Calculated properties

crystal	symmetry	case	method	result	lab value
ZrTaNb$_2$N$_4$	Pmm2	-	PW91	density of states within about 0.2 eV of the Fermi level 0.340 states/eV per atom	-
Ti$_2$Mo$_2$C$_3$	R3m	biaxial ε$_∥$ = +2%, (0001) plane	GGA-PBE	density of states within about 0.2 eV of the Fermi level 0.579 states/eV per atom; energy relative to the unstrained cell 14.57 meV/atom; mean in-plane stress, positive in tension 9.622 GPa	-
HfSnO$_4$	Cmmm	under 2.5 GPa pressure	GGA-PBEsol	lowest optical phonon at the zone centre (negative if imaginary) 111.0 cm⁻¹; mean electronic relative permittivity 4.495	-
Mg$_2$STe	P3m1	-	GGA-PBEsol	volume 27.6 Å³/atom	-
L12 Fe$_3$Pt	Pm-3m	-	r2SCAN+rVV10	volume 13.0 Å³/atom	volume 12.97 Å³/atom (diffraction)
WNbCrN$_3$	Imm2	-	LDA	net magnetic moment 0.45 μB/atom	-
CdZn3O4	P3m1	-1.5% biaxial strain in the (0001) plane	GGA-PBEsol	volume 12.6 Å³/atom	-
Sr$_2$ZrPbO$_6$	I4/m	-	r²SCAN	computed band gap 2.87 eV	-